First-principles data

HSE06 gives lithium aluminum tetrafluoride (C2/c, monoclinic) a volume per atom of 12.0 A^3/atom.
r2SCAN gives Hg$_2$SnF$_6$ (C2/m, monoclinic) a magnetization M of 0.00 Bohr magnetons per atom.
r2SCAN+rVV10 predicts that vanadium oxymonochloride (Pmmn, orthorhombic) has a volume per atom of 16.2 A^3/atom. When it is measured, the volume is 16.44 Å³/atom (diffraction).
r2SCAN+U gives kagome-staircase manganese(II) orthovanadate a volume per atom of 11.9 A^3/atom. Experiment gives it a volume of 11.99 Å³/atom (diffraction).
r2SCAN+rVV10 gives Fr2MgSnTe4 (I-42m) a crystal density of 5.66 g/cm^3 and a decomposition energy ΔE$_d$ (compound minus competing phases) of -2 meV atom⁻¹.
HSE06 with spin-orbit coupling gives SnI2F2 (Cmce) an E$_g$^dir − E$_g$ (HSE06+SOC) of 0.02 eV.
r2SCAN+rVV10 gives KCuCoSe2 (Cccm) a magnetization M of 0.00 Bohr magnetons per atom.
PBE predicts that HP-LaPtSn has a crystal density of 10.35 g/cm^3, a decomposition energy ΔE$_d$ (compound minus competing phases) of -124 meV atom⁻¹, a crystal binding energy relative to isolated atoms of 5.38 eV per atom and a D(E$_F$) of 0.32 per eV per atom.
r2SCAN+rVV10 predicts that LiVF3 (P21/c) has a formation energy per atom of -3.07 eV per atom.
r2SCAN+rVV10 gives Cs5Rb3Ca4Cl16 (Pmc21) a formation energy per atom of -2.54 eV per atom.
r2SCAN predicts that BaSrZr$_2$O$_6$ (Pmc2$_1$, orthorhombic) has a magnetization M of 0.00 Bohr magnetons per atom.
PBE predicts that TaPt$_3$ (Pmmn, orthorhombic) has a shear modulus of 90.9 GPa and a Young's modulus of elasticity of 244 GPa.
HSE06+D3 gives arsenious oxide (I$\bar{4}$3m, cubic) a volume per atom of 19.1 A^3/atom. Experiment gives As4O6 (P21/c) a volume of 16.56 Å³/atom (diffraction).
PBE gives GdCo$_2$Si$_2$ (I4/mmm, tetragonal) a volume per atom of 14.9 A^3/atom.
r2SCAN+U+rVV10 gives MnMoO4 (I41/a) a volume per atom of 11.3 A^3/atom. When MnMoO4 (C2/m) is measured, the volume is 14.23 Å³/atom (diffraction).
r2SCAN predicts that EuIrIn$_4$ (Cmcm, orthorhombic) has a shear modulus of 30.4 GPa and a Young's modulus of elasticity of 80 GPa.
r2SCAN gives LiNbVO3 (P63mc) a max. atomic moment of 1.95 Bohr magnetons, a magnetic polarization J of 0.00 T and an energetic preference for ferromagnetism over the lowest-lying alternative ordering of -239 meV per magnetic atom.
r2SCAN+rVV10 predicts that AgIn5Po8 (P-42m) has a calculated band gap of 0.00 eV.
r2SCAN+rVV10 gives Pb(OH)2 (P31m) a crystal density of 6.47 g/cm^3 and a crystal binding energy relative to isolated atoms of 3.77 eV per atom. In experiments on Pb(OH)2 (phase not stated), the density is 5.69 g/cm³.
r2SCAN predicts that CaAl$_2$O(BO$_3$)$_2$ (R32, rhombohedral) has a formation energy per atom of -3.07 eV per atom.
r2SCAN+rVV10 predicts that YCl3 (P63/mmc) has a formation energy per atom of -2.58 eV per atom. When YCl3 (C2/m) is measured, the formation enthalpy is -1000 kJ/mol (single crystal, 298 K).
r2SCAN+U gives CoMnTeO6 (P42nm) a max. atomic moment of 2.81 Bohr magnetons, a magnetic polarization J of 0.75 T and an energetic preference for ferromagnetism over the lowest-lying alternative ordering of 15.7 meV per magnetic atom.
r2SCAN gives GeNb2Te4 (P21/c) a formation energy per atom of -0.55 eV per atom.
PET-MAD, by classical dynamics at 300 K gives MoOs$_5$Si$_4$ (P4/mmm, tetragonal) (temperature: 1200) a linear thermal expansion coefficient at 300 K from molecular dynamics with a universal interatomic potential of 8.6 10⁻⁶/K.